{"formula": "Y₂Cu", "sg": "#62", "xc": "PBEsol, Reuss's bound at 300 K", "PBEsol Reuss bulk modulus KR at 300 K [GPa]": 56.6}
{"formula": "MoAlSi", "sg": "P3212", "xc": "PBEsol, Reuss's bound at 300 K", "PBEsol Reuss bulk modulus KR at 300 K [GPa]": 181.9}
{"formula": "scheelite-type samarium arsenate", "xc": "PBEsol, Reuss's bound at 300 K", "PBEsol Reuss bulk modulus KR at 300 K [GPa]": 145}
{"formula": "CsLiBrCl", "sg": "#129", "xc": "PBEsol, Reuss's bound at 300 K", "PBEsol Reuss bulk modulus KR at 300 K [GPa]": 14.2}
{"formula": "TcSiP", "sg": "#12", "xc": "PBEsol, Reuss's bound at 300 K", "PBEsol Reuss bulk modulus KR at 300 K [GPa]": 198}
{"formula": "B2 ScAl", "xc": "PBEsol, Reuss's bound at 300 K", "PBEsol Reuss bulk modulus KR at 300 K [GPa]": 77}
{"formula": "La₃MgO", "sg": "#221", "xc": "PBEsol, Reuss's bound at 300 K", "PBEsol Reuss bulk modulus KR at 300 K [GPa]": 59}
{"formula": "Ho3MgC", "sg": "Pm-3m", "xc": "PBEsol, Reuss's bound at 300 K", "PBEsol Reuss bulk modulus KR at 300 K [GPa]": 70}
{"formula": "Nb₃Ga₂", "sg": "#127", "xc": "PBEsol, Reuss's bound at 300 K", "PBEsol Reuss bulk modulus KR at 300 K [GPa]": 177}
{"formula": "CaTl₃", "sg": "#221", "xc": "PBEsol, Reuss's bound at 300 K", "PBEsol Reuss bulk modulus KR at 300 K [GPa]": 34}
{"formula": "TbRhIn", "sg": "#189", "xc": "PBEsol, Reuss's bound at 300 K", "PBEsol Reuss bulk modulus KR at 300 K [GPa]": 105.5}
{"formula": "AlGe₃Si₆", "sg": "#119", "xc": "PBEsol, Reuss's bound at 300 K", "PBEsol Reuss bulk modulus KR at 300 K [GPa]": 79}
{"formula": "SrAg₄Cd₂", "sg": "#139", "xc": "PBEsol, Reuss's bound at 300 K", "PBEsol Reuss bulk modulus KR at 300 K [GPa]": 66}
{"formula": "ScNbN2", "sg": "P63/mmc", "xc": "PBEsol, Reuss's bound at 300 K", "PBEsol Reuss bulk modulus KR at 300 K [GPa]": 274}
{"formula": "GaSi₂As", "sg": "#156", "xc": "PBEsol, Reuss's bound at 300 K", "PBEsol Reuss bulk modulus KR at 300 K [GPa]": 78.5}
{"formula": "ThPaC₂", "sg": "#166", "xc": "PBEsol, Reuss's bound at 300 K", "PBEsol Reuss bulk modulus KR at 300 K [GPa]": 154.1}
{"formula": "Er₂NiGa₃", "sg": "#8", "xc": "PBEsol, Reuss's bound at 300 K", "PBEsol Reuss bulk modulus KR at 300 K [GPa]": 90.2}
{"formula": "MnP-type tungsten phosphide", "sg": "#62", "xc": "PBEsol, Reuss's bound at 300 K", "PBEsol Reuss bulk modulus KR at 300 K [GPa]": 228}
{"formula": "tetragonal erbium phosphate", "xc": "PBEsol, Reuss's bound at 300 K", "PBEsol Reuss bulk modulus KR at 300 K [GPa]": 147, "measured": "bulk modulus 168 GPa"}
{"formula": "ZnZrN₂", "sg": "#194", "xc": "PBEsol, Reuss's bound at 300 K", "PBEsol Reuss bulk modulus KR at 300 K [GPa]": 159}
{"formula": "HoZn₃", "sg": "#62", "xc": "PBEsol, Reuss's bound at 300 K", "PBEsol Reuss bulk modulus KR at 300 K [GPa]": 80.4}
{"formula": "zinc-blende BeSe", "sg": "F-43m", "xc": "PBEsol, Reuss's bound at 300 K", "PBEsol Reuss bulk modulus KR at 300 K [GPa]": 77, "measured": "bulk modulus 92.2 GPa (zinc blende (B3), powder, 300 K)"}
{"formula": "LaNbO₄ (lanthanum niobate)", "sg": "#141", "xc": "PBEsol, Reuss's bound at 300 K", "PBEsol Reuss bulk modulus KR at 300 K [GPa]": 111, "measured": "LaNbO4 (C2/c): bulk modulus 111 GPa"}
{"formula": "Ga3Al2SiSb4", "sg": "C2", "xc": "PBEsol, Reuss's bound at 300 K", "PBEsol Reuss bulk modulus KR at 300 K [GPa]": 53.4}